K3NaS4O10 (Pm) was studied in AM05, where its mean atomic volume equals 17.5 A^3/atom.
Au5ZrP (P4/mmm) was studied in r2SCAN+SOC, where its mean atomic volume equals 18.5 A^3/atom.
SiC (Pnnm) (at 9 GPa) was studied in GFN1-xTB (tight binding), where its mean atomic volume equals 11.1 A^3/atom. In experiments on SiC (24-layer polytype, R3m) at ambient pressure, the volume is 10.37 Å³/atom (diffraction).
Sn3Se4Te2 (P3m1) was studied in rVV10, where its mean atomic volume equals 28.8 A^3/atom.
Within PBEsol, TiO2 (I4/mmm) is found to have a mean atomic volume of 24.9 A^3/atom. Measurements on TiO2 (P42/mnm) find a volume of 10.39 Å³/atom (300 K, diffraction).
Rb2ZnSiTe4 (I-42m) was studied in OFR2, where its mean atomic volume equals 32.8 A^3/atom.
Within PBEsol, ordered K0.5Rb1.5PdH2 (Amm2) is found to have a mean atomic volume of 22.2 A^3/atom.
PtNiCuAl3 (P3m1) (-1.2% uniaxial strain along [1-100]) was studied in HSE06, where its mean atomic volume equals 13.1 A^3/atom.
antiperovskite SnSr3O (uniaxial strain ε = -1.6% along [001]) was studied in PBEsol, where its mean atomic volume equals 26.1 A^3/atom.
ZnIr2Zr (Fm-3m) was studied in HSE06, where its mean atomic volume equals 15.5 A^3/atom.
Within PET-OMat-S+D3(BJ) (machine-learned potential), KNa2P (Fm-3m) is found to have a mean atomic volume of 22.1 A^3/atom.
Within r2SCAN+rVV10, ZnNiRhCa2 (Imm2) is found to have a mean atomic volume of 19.2 A^3/atom.
ordered Cd0.2Zn0.8S0.6Te0.4 (R3m) (-1.5% biaxial strain parallel to (11-20)) was studied in Stillinger-Weber (force field), where its mean atomic volume equals 23.8 A^3/atom.
Within r2SCAN+D3(BJ), 1T-tin(IV) sulfide is found to have a mean atomic volume of 23.0 A^3/atom.
KCdSb (P63/mmc) was studied in PBEsol, where its mean atomic volume equals 33.3 A^3/atom.
Within r2SCAN, RuZr2Si2 (Immm) (uniaxial strain ε = +1% along [001]) is found to have a mean atomic volume of 16.8 A^3/atom.
Within PBEsol, ZrGeO4 (zirconium germanate) (Cmmm) (uniaxial strain ε = -2.25% along [100]) is found to have a mean atomic volume of 11.0 A^3/atom. In the lab, unstrained ZrGeO4 (I41/a) shows a volume of 10.41 Å³/atom (diffraction).
Within PBEsol, ordered PbSnSeS0.5Te0.5 (Cm) is found to have a mean atomic volume of 27.7 A^3/atom.
Within PBEsol, HgPbNa2Cl6 (R3) (uniaxial strain ε = -1.5% along [1-100]) is found to have a mean atomic volume of 26.5 A^3/atom.
Ge2As2Te5 (P-3m1) was studied in r2SCAN+rVV10, where its mean atomic volume equals 27.4 A^3/atom.
BiInY6O2 (Fm-3m) (uniaxial strain ε = -0.5% along [110]) was studied in PET-OMAD-S (machine-learned potential), where its mean atomic volume equals 21.2 A^3/atom.
Within PBEsol, CuAuSb4 (Fdd2) is found to have a mean atomic volume of 24.1 A^3/atom.
KTl2AlF6 (Fm-3m) was studied in BLYP, where its mean atomic volume equals 17.8 A^3/atom.
Within r2SCAN, CuRh2Mo (I4/mmm) is found to have a mean atomic volume of 13.6 A^3/atom.